First-principles data

We ran DFT (PBE) on hexagonal Li6B2H (space group No. 187) and found that its formation enthalpy is -0.13 eV per atom. We ran vdW-DF-cx on tetragonal RhLiH (space group No. 123) and found that its crystal density is 6.72 g/cm^3, its energy above the convex hull of competing phases is 159 meV per atom and its density of states at the Fermi level is 0.46 per eV per atom. When cubic TiHgCs2F6 (space group No. 225) is calculated with hybrid DFT (HSE06), the calculated Eg (direct) is 3.25 eV. We ran linear response in PBEsol on tetragonal Rh2BaC (space group No. 123) and found that its λ is 0.44. We ran derived from perturbation theory for the dielectric response (r2SCAN) on monoclinic Pb2KSbTe4 (space group No. 12) and found that its greatest of the three principal refractive indices is 4.58 and its average Sb BEC is 7.23 e. When trigonal TaO4Cl (space group No. 150) is calculated with r2SCAN+rVV10, the magnetization M is 0.00 μB per atom. We ran DFT (r2SCAN) on monoclinic CuBaSi2P3 (space group No. 11) and found that its magnetization M is 0.00 μB per atom. When β-sodium azide is calculated with hybrid DFT (HSE06), the calculated band gap Eg is 5.34 eV. When tetragonal Na3OCN (space group No. 99) is calculated with HSE06+D3, the magnetization M is 0.00 μB per atom. When tetragonal HgK2O2 (space group No. 139) is calculated with G0W0 with spin-orbit coupling, the calculated band gap Eg is 4.16 eV. When monoclinic LaSrI4 (space group No. 15) is calculated with HSE06 with spin-orbit coupling, the HSE06 band gap including spin–orbit coupling is 0.00 eV and the HSE06 topological band gap is 0.00 eV. When monoclinic PbCN2 (lead cyanamide) (space group No. 12) is calculated with r2SCAN+rVV10, the average electron effective mass is 0.58 m_0. We ran DFT (PBEsol) on tetragonal TlCaBa (space group No. 107) (wavelength: 532, thickness: 10) and found that its lowest plasma energy Ep over electric-field directions is 2.72 eV, its 532 nm reflectivity is 53 %, its plasmonic quality factor −ε1/ε2 at 532 nm is 0.43, its lightness L* is 80, its redness (a*) is 5 and its b* value is 2. We ran DFT (PBE) on cubic PtCaH3 (space group No. 221) and found that its calculated band gap Eg is 0.00 eV. We ran r2SCAN+rVV10 on LuTe3 (space group P4/nmm) and found that its bandwidth of hyperbolic dispersion is 2.01 eV, its chroma C* is 31, its lightness L* is 76, its redness (a*) is 10, its b* value is 29 and its lowest plasma energy Ep over electric-field directions is 0.33 eV. When orthorhombic FeSeS (space group No. 31) is calculated with DFT (r2SCAN) (remark: without LO-TO splitting), the highest-frequency Γ mode without LO–TO splitting is 389 cm-1. When 2H-molybdenum ditelluride (space group No. 194) is calculated with hybrid DFT (HSE06), the calculated Eg (direct) is 1.49 eV. Measurements on it find a smallest direct gap of 1.03 eV (room-temperature photoluminescence). We ran DFT (r2SCAN) on Nd14Ti15O39S12 (space group Cmm2) and found that its high-frequency relative permittivity is 5.93, its minimum optical vibrational frequency is 30 cm-1, its highest optical phonon frequency for q → 0 including the nonanalytic term is 1035 cm-1, its greatest of the three principal refractive indices is 2.45 and its maximum principal value of the titanium Born effective charge tensor is 7.80 e. We ran DFT (r2SCAN) on tetragonal PbAg2Br4 (space group No. 139) and found that its high-frequency relative permittivity is 5.27, its minimum optical vibrational frequency is 23 cm-1, its highest optical phonon frequency for q → 0 including the nonanalytic term is 153 cm-1 and its frequency of Ag vibrating in phase with its periodic images is 50 cm-1. When Li2RuSi (space group P4/nmm) is calculated with DFT (PBEsol), the formation enthalpy is -0.45 eV per atom. We ran Boltzmann equation in PET-OMat, on a structure that the potential relaxed and DFT didn't on TiFeOsSi (space group P4/nmm) (temperature: 300) and found that its relative weight of the Wigner coherence term in κ_lat at room temperature (BTE with an ML interatomic potential) is 1 %, its MLIP-BTE ratio of four-phonon to total scattering for heat-conducting modes at room temperature is 4 % and its phonon mean free path at which the normalized cumulative κL reaches 0.5 (BTE with an MLFF, T = 300 K) is 23.4 nm. When SrPtAs (space group P-6m2) is calculated with r2SCAN+rVV10, the crystal density is 8.50 g/cm^3, the cohesive energy per atom is 4.85 eV per atom and the density of states at the Fermi level is 0.47 per eV per atom. When rhombohedral CrAuS2 (space group No. 166) is calculated with DFT (r2SCAN), the max. atomic moment is 2.74 μB, the Js is 0.00 T and the E(lowest non-FM order) − E(FM) is -5 meV per magnetic atom. We ran r2SCAN+rVV10 on tetragonal TaBO4 (tantalum borate) (space group No. 141) and found that its crystal density is 8.05 g/cm^3, its energy above the convex hull of competing phases is -89 meV per atom and its cohesive energy per atom is 7.33 eV per atom. In the lab, it shows a density of 7.86 g/cm³ (behierite). We ran LDA against the same structure on CsCl-type silver bromide (compare: structure) and found that its LDA energy relative to the lower-energy structure reported for its trial is 196 meV per atom. We ran r2SCAN+rVV10 on monoclinic Ge7Sb2Se10 (space group No. 8) and found that its formation enthalpy is -0.21 eV per atom. We ran DFT (r2SCAN) on ThCl (space group P4/nmm) and found that its magnetization M is 0.06 μB per atom. When orthorhombic CuK2As (space group No. 63) is calculated with scattering in proportion to the density of states in r2SCAN with spin-orbit coupling, the Seebeck coefficient at 600 K and an electron concentration of 10²¹ cm⁻³ with a scattering rate proportional to the density of states is 8 μV K⁻¹ and the thermoelectric power for 10²¹ holes/cm³ at 600 K assuming a relaxation time inversely proportional to the density of states is 124 μV K⁻¹. When CdCl2-type cadmium bromide (space group No. 166) is calculated with r2SCAN+D4 (remark: without LO-TO splitting), the highest-frequency Γ mode without LO–TO splitting is 163 cm-1. When orthorhombic Nb2CaSrO6 (space group No. 26) is calculated with DFT (r2SCAN), the mean atomic volume is 12.7 Å³/atom. We ran DFT (r2SCAN) on IrO2 (space group P42/mnm) (substrate: TiO2(001)) and found that its strain at the best simple match to rutile TiO2(001) is 2.4 %, its strain at the best match to rutile TiO2(001) that keeps its symmetry is 2.4 % and its strain at the best simple match to rutile TiO2(001) that keeps its symmetry is 2.4 %. We ran linear response in PBEsol on tetragonal MoPtS (space group No. 129) and found that its λ is 0.35.